First-principles data

[MACE-MPA-0 (machine-learned potential)] Na2CdPbO4 (I-4m2, No. 119), P = 3 GPa: elastic modulus C44 = 48.09 GPa
[PET-OMat-S (machine-learned potential)] CdHg5Se6 (Pm, No. 6): volume per atom = 30.7 Å³/atom
[GFN1-xTB (tight binding)] LiCuTi4S8 (F-43m, No. 216), -2% [111] uniaxial strain: electronic density of states near the Fermi level (within about 0.4 eV) = 0.919 states/eV per atom, strain energy Es = 1.789 meV atom⁻¹, σ_uniaxial (tensile > 0) = -1.733 GPa
[SevenNet-0 (machine-learned potential)] ordered Cd0.4Mg0.4Zn0.2Te (R3m, No. 160): volume per atom = 34.2 Å³/atom
[DFT-PBEsol] BAlSb2 (P3m1, No. 156): volume per atom = 23.2 Å³/atom
[PBE+D3(BJ)] rock-salt CdO: volume per atom = 13.1 Å³/atom; vs observed: volume 12.94 Å³/atom (diffraction)
[WC] Li9P2N (R-3m, No. 166), (10-10) biaxial strain, ε = +3%: computed electronic band gap = 0.92 eV
[DFT-PBEsol] WN (P63/mmc): min. optical phonon freq. at Γ (imag. as negative) = 118.3 cm-1
[DFT-PBEsol] rock-salt LiI: low-frequency dielectric constant = 13.6; vs observed: static permittivity 16.85
[DFT-PBE] Ti2VCN2 (Imm2, No. 44): electronic density of states near the Fermi level (within about 0.2 eV) = 0.476 states/eV per atom
[DFT-PBEsol] wurtzite BeSe, (0001) biaxial strain, ε = -3%: volume per atom = 16.1 Å³/atom
[SevenNet-0 (machine-learned potential)] SnSb2O6 (R3, No. 146), ordered R3 structure with 35% unlike-atom pairs: total energy with respect to the R3 configuration with 50% unlike-atom pairs = -4.970 meV atom⁻¹